Computed values

Within GW (G₀W₀@PBE), zinc-blende CdTe (space group F-43m) (+0.5% uniaxial strain along [111]) is found to have a calculated band gap of 1.44 eV. In the lab, unstrained CdTe (F-43m) shows a band gap of 1.56 eV (bulk).
Within PBEsol+D3(BJ), Cd2AsI (space group P3m1) is found to have a calculated band gap of 0.00 eV.
HfN$_4$TiZr$_2$ (space group Pmm2) (-1% equibiaxial strain in (001)) was studied in DFT-PBE, where its calculated band gap equals 0.00 eV.
Within DFT-HSE06, Ge is found to have a calculated band gap of 0.30 eV.
brookite TiO2 (space group Pbca) (-1.2% biaxial strain in the (001) plane) was studied in DFT-HSE06, where its calculated band gap equals 3.79 eV. Measurements on unstrained TiO2 (brookite, Pbca) find a band gap of 3.2 eV (direct).
Within PW91, SrCaCu2O4 (space group I4/mmm) (+1% biaxial strain in the (001) plane) is found to have a calculated band gap of 0.00 eV.
Within DFT-r2SCAN, O$_6$Pb$_2$SnTi (space group P4/mmm) is found to have a calculated band gap of 2.20 eV.
Within DFT-PBEsol, Ni3Cu5 (space group Cm) (+2.25% biaxial strain in the (001) plane, other dimensions held) is found to have a calculated band gap of 0.00 eV.
Within HSE06@PBE, BrCdCsI$_2$ (space group Pmmm) (+2.4% strain applied along the [010] axis) is found to have a calculated band gap of 2.17 eV.
AlCCrW (space group P6$_3$mc) was studied in DFT-r2SCAN, where its calculated band gap equals 0.00 eV.
Ca3Ga2N4 (space group C2/c) was studied in DFT-PBE, where its calculated band gap equals 1.92 eV.
Within DFT-PBEsol, O$_4$SiZr (space group F$\bar{4}$3m) is found to have a calculated band gap of 5.00 eV. When O4SiZr (amorphous) is measured, the band gap is 6.0 eV.
Within DFT-r2SCAN, GaInSeTe (space group Ima2) (-1% strain applied along the [100] axis) is found to have a calculated band gap of 0.00 eV.
Within DFT-PBE, Co$_2$RhRu (space group Cm) (-1% equibiaxial strain in (010)) is found to have a calculated band gap of 0.00 eV.
Within GW (G₀W₀@PBE), MgPbSSe (space group R3m) (external pressure of 6 GPa) is found to have a calculated band gap of 2.17 eV.
InGaN2 (space group R3m) (-3.6% biaxial strain in the (0001) plane, other dimensions held) was studied in HSE06@PBE, where its calculated band gap equals 1.23 eV. Experiment gives In0.5Ga0.5N (alloy, wurtzite, P63mc) a band gap of 1.75 eV (film, 295 K, optical absorption).